First-principles data

| Compound | Symmetry | Case | Functional | Result | experimental value |
|---|---|---|---|---|---|
| Li2IrO4 | P2/c, no. 13 | - | r2SCAN | mass density 6.03 g/cm^3; cohesive energy (E_coh) 4.47 eV/atom | - |
| dicopper sulfide | Cmcm, no. 63 | - | r2SCAN+rVV10 | mass density 5.58 g/cm^3; energy above the convex hull of competing phases 37 meV atom⁻¹; cohesive energy (E_coh) 3.97 eV/atom; N(E_F) 0.03 per eV per atom | Cu2S (chalcocite, orthorhombic): density = 5.6 g/cm³; Cu2S (phase not stated): cohesive energy = 3.55 eV per atom (heats of formation) |
| Rb2PdAu2(CN)4 | P-1, no. 2 | - | r2SCANh | calculated minimum vertical gap between the valence and conduction bands 3.16 eV; calculated E_g^SOC 2.93 eV; mass density 4.66 g/cm^3; energy above the convex hull of competing phases 269 meV atom⁻¹ | - |
| ferric orthophosphate | P6_3, no. 173 | - | r2SCAN+U | mass density 2.02 g/cm^3; energy above the convex hull of competing phases 38 meV atom⁻¹ | FePO4 (phase not stated): density = 3.04 g/cm³ |
| Cs3MnS4 | P-42_1c, no. 114 | - | PBE | heat of formation -0.94 eV/atom | - |
| Na5Cu2Cl8 | Immm, no. 71 | - | r2SCAN+rVV10 | cell volume per atom 21.7 Å³ per atom | - |
| CoTiAs2O6 | R3, no. 146 | - | r2SCAN+U | site magnetic moment (max.) 2.60 μ_B; saturation magnetization 0.00 T; energy gain of the FM state over the most stable alternative spin configuration -1.9 meV per magnetic atom | - |
| Co2O(PO4) | C2/c, no. 15 | - | r2SCAN+U | site magnetic moment (max.) 2.93 μ_B; saturation magnetization 0.00 T; energy gain of the FM state over the most stable alternative spin configuration -112 meV per magnetic atom | - |
| VBr2 | P312 | - | r2SCAN+U | heat of formation -1.14 eV/atom | VBr2 (P-3m1): formation enthalpy = -365.3 kJ/mol (298 K) |
| Mn2CrSbO6 | P21/c | - | r2SCAN+U | cell volume per atom 10.6 Å³ per atom | volume = 10.63 Å³/atom (300 K, diffraction) |
| ZnMn2O3 | P-3m1, no. 164 | - | r2SCAN | site magnetic moment (max.) 4.17 μ_B; saturation magnetization 0.00 T; energy gain of the FM state over the most stable alternative spin configuration -86 meV per magnetic atom | - |
| WTe2Cl4 | Cm | no spin | r2SCAN+D4 | cell volume per atom 29.3 Å³ per atom | - |
| Sc3HgN | Pm-3m, no. 221 | - | r2SCAN | cell volume per atom 17.3 Å³ per atom | - |
| MgRu2Si | Fm-3m, no. 225 | - | r2SCAN | mass density 8.03 g/cm^3; cohesive energy (E_coh) 5.10 eV/atom; N(E_F) 0.80 per eV per atom | - |
| Co2F7 | Cmcm, no. 63 | - | r2SCAN+U | mass density 3.66 g/cm^3; energy above the convex hull of competing phases 41 meV atom⁻¹ | - |
| NaCa9 | P4/mmm, no. 123 | - | r2SCAN | magnetic moment 0.00 μB/atom | - |
| YAcF6 | Pmn21 | - | r2SCAN+rVV10 | mass density 6.57 g/cm^3; cohesive energy (E_coh) 6.22 eV/atom | - |
| Co2TiSb | Fm-3m, no. 225 | - | r2SCAN | cell volume per atom 14.0 Å³ per atom | - |
| Ba2B6O11 | Pc, no. 7 | - | r2SCAN | magnetic moment 0.00 μB/atom | - |
| cubic perovskite AgNiF3 | Pm-3m, no. 221 | - | r2SCAN | mass density 6.08 g/cm^3; energy above the convex hull of competing phases 17 meV atom⁻¹; cohesive energy (E_coh) 3.84 eV/atom | - |
| anhydrite (anhydrous calcium sulfate) | Cmcm, no. 63 | - | HSE06 | magnetic moment 0.00 μB/atom | - |
| Y6Co2B | Immm, no. 71 | - | PBEsol | magnetic moment 0.00 μB/atom | - |
| HgSi2O5 | C2, no. 5 | - | r2SCANh | heat of formation -2.34 eV/atom | - |
| RbAg3Br4 | I-42m, no. 121 | - | r2SCAN | magnetic moment 0.00 μB/atom | - |